- Ba2CeNpO6 (Fm-3m): r2SCAN+U volume 17.6 Å³/atom
- Zn3Pt2Ca (Cmcm): DFT-r2SCAN volume 18.0 Å³/atom
- Cs2IBr (R-3m): r2SCAN+rVV10 volume 51.5 Å³/atom
- Au3PdLa2Si4 (P-4m2): DFT-r2SCAN volume 19.4 Å³/atom
- Mn3Ta2Hf (P4/mmm): DFT-r2SCAN volume 14.6 Å³/atom
- CaMgSe2 (Cmcm): r2SCAN+rVV10 volume 25.2 Å³/atom
- Be2MgBaF8 (C2/m): DFT-r2SCAN volume 13.6 Å³/atom
- PuCu2Li2S4 (C2/m): DFT-r2SCAN volume 18.6 Å³/atom
- BiNa2S3 (P-1): DFT-r2SCAN volume 24.2 Å³/atom
- Ga2AuAgCa (Imm2): DFT-r2SCAN volume 20.5 Å³/atom
- AlGaZn (I4mm): DFT-r2SCAN volume 15.9 Å³/atom
- BaZn2Hf2O7 (I4/mmm): DFT-r2SCAN volume 12.7 Å³/atom
- InAuPt2 (Cmmm): DFT-r2SCAN volume 16.9 Å³/atom
- silver hexafluorophosphate (R-3): DFT-r2SCAN volume 12.8 Å³/atom
- natrolite (Na2Al2Si3O10·2H2O): DFT-r2SCAN volume 12.2 Å³/atom; vs lab value: volume 12.29 Å³/atom (293 K, diffraction)
- InCo6Ti5 (Cmmm): DFT-r2SCAN volume 13.6 Å³/atom
- CrAg3Cl8 (C222): r2SCAN+U+rVV10 volume 23.4 Å³/atom
- potassium calcium chloride (Pm-3m): r2SCAN+rVV10 volume 30.0 Å³/atom
- CaIrSi2 (Cmcm): DFT-r2SCAN volume 18.2 Å³/atom
- Ba3Zn2Al4 (C2/m): DFT-r2SCAN volume 29.1 Å³/atom
- CrMnCuO4 (Imma): r2SCAN+U volume 10.3 Å³/atom
- AlNi3Ti2 (P4/mmm): DFT-r2SCAN volume 12.8 Å³/atom
- Zn5Au2Ni (I4/mmm): DFT-r2SCAN volume 14.1 Å³/atom
- InCoTi (P-62m): DFT-r2SCAN volume 15.8 Å³/atom
- Fe4Ti3As4 (Pm): DFT-r2SCAN volume 15.2 Å³/atom
- Au2Pt5Hf (I4/mmm): DFT-r2SCAN volume 16.3 Å³/atom
- PuPb3Na2S6 (C2/m): r2SCAN+rVV10 volume 24.4 Å³/atom
- InMnRh2 (P4/mmm): DFT-r2SCAN volume 15.3 Å³/atom
- NaAgAlF6 (P42nm): DFT-r2SCAN volume 12.4 Å³/atom
- Cs2GeW3O12 (C2): DFT-r2SCAN volume 14.7 Å³/atom
- LaAu3 (Fm-3m): DFT-r2SCAN volume 22.4 Å³/atom
- C24H16Cu4N30 (P-1): r2SCAN+rVV10 volume 10.7 Å³/atom